* trigonal InGa<sub>2</sub>Al<sub>3</sub>Sb<sub>6</sub> (P3m1): r²SCAN+SOC V/N 30.2 Å³ per atom
* 1T-HfS<sub>2</sub> (P-3m1): vdW-DF3-opt2 V/N 21.9 Å³ per atom
* hexagonal Zr<sub>3</sub>CuGa<sub>5</sub> (P-62m): DFT (PBEsol) V/N 16.7 Å³ per atom
* rhombohedral MgYScHfO<sub>6</sub> (R3): DFT (PBEsol) V/N 12.0 Å³ per atom
* OsGa3 (P42/mnm), -1.2% biaxial strain in the (001) plane: r2SCAN meta-GGA V/N 17.6 Å³ per atom
* tetragonal K<sub>2</sub>Li<sub>2</sub>STe (P4mm): PET-OMAD-S (machine-learned potential) V/N 24.9 Å³ per atom
* orthorhombic Hf<sub>3</sub>GeO<sub>8</sub> (Immm): optB88-vdW V/N 11.8 Å³ per atom
* KSrTi2O6 (P4/mmm): HSE06 hybrid DFT V/N 11.9 Å³ per atom
* tetragonal CaLaIr (I4mm): DFT (PBEsol) V/N 27.6 Å³ per atom
* orthorhombic V<sub>3</sub>Cr<sub>2</sub>W<sub>7</sub> (Immm): r2SCAN meta-GGA V/N 14.4 Å³ per atom
* CaCl2 (Fm-3m): mBEEF V/N 25.9 Å³ per atom; vs experiment: CaCl2 (Pnnm): volume 28.09 Å³/atom (diffraction)
* rhombohedral CaBi<sub>2</sub>HfO<sub>6</sub> (R3): MACE-MPA-0 (machine-learned potential) V/N 15.4 Å³ per atom
* trigonal SnNbAsO<sub>6</sub> (P312): r2SCAN meta-GGA V/N 11.8 Å³ per atom
* monoclinic InMoO<sub>4</sub>F (C2/m), -1.5% uniaxial strain along [001]: DFT (PBEsol) V/N 17.4 Å³ per atom
* rhombohedral SrSe (R3m): DFT (PBEsol) V/N 30.0 Å³ per atom; vs experiment: SrSe (Fm-3m): volume 30.23 Å³/atom (diffraction)
* tetragonal Y<sub>2</sub>PdRh (P4/mmm): PET-OMAD-S (machine-learned potential) V/N 20.0 Å³ per atom
* tetragonal Zr<sub>2</sub>Nb (I4/mmm): HSE06 hybrid DFT V/N 21.3 Å³ per atom
* SnS2 (P21): rVV10 V/N 29.1 Å³ per atom
* ZnSn4SeTe4 (I4mm): AM05 V/N 28.7 Å³ per atom
* tetragonal KNa<sub>4</sub>CuO<sub>2</sub>Se (P4/mmm): mBEEF V/N 20.8 Å³ per atom
* Bi3SbTe6 (Pm): rVV10 V/N 35.7 Å³ per atom
* Sr2HfZrO6 (Cm): r²SCAN+D3(BJ)-ATM V/N 15.1 Å³ per atom
* monoclinic Sc<sub>6</sub>Sn<sub>2</sub>SiTe<sub>3</sub> (C2/m): r2SCAN meta-GGA V/N 24.9 Å³ per atom
* rhombohedral MgInAlO<sub>4</sub> (R3m), +1% uniaxial strain along [0001]: MS0 V/N 11.2 Å³ per atom
* tetragonal AgGa<sub>3</sub>As<sub>2</sub>S<sub>2</sub> (P-4m2): BLYP V/N 24.5 Å³ per atom
* tetragonal GaSb (P4<sub>2</sub>/mnm): r2SCAN meta-GGA V/N 30.5 Å³ per atom
* Nb3Ag2 (I4/mmm): r2SCAN meta-GGA V/N 17.7 Å³ per atom
* KHF2 (R-3m): DFT (PBEsol) V/N 17.0 Å³ per atom; vs experiment: KHF2 (I4/mcm): volume 13.68 Å³/atom (diffraction)
* monoclinic ZrTiS<sub>6</sub> (Pm): rVV10 V/N 20.3 Å³ per atom
* CoTaO3 (R-3): r2SCAN meta-GGA V/N 11.1 Å³ per atom
* tetragonal AuAgAl<sub>2</sub> (P4/mmm): EAM (force field) V/N 17.5 Å³ per atom
* triclinic ScBrCl<sub>2</sub> (P1): SCAN+rVV10 V/N 27.1 Å³ per atom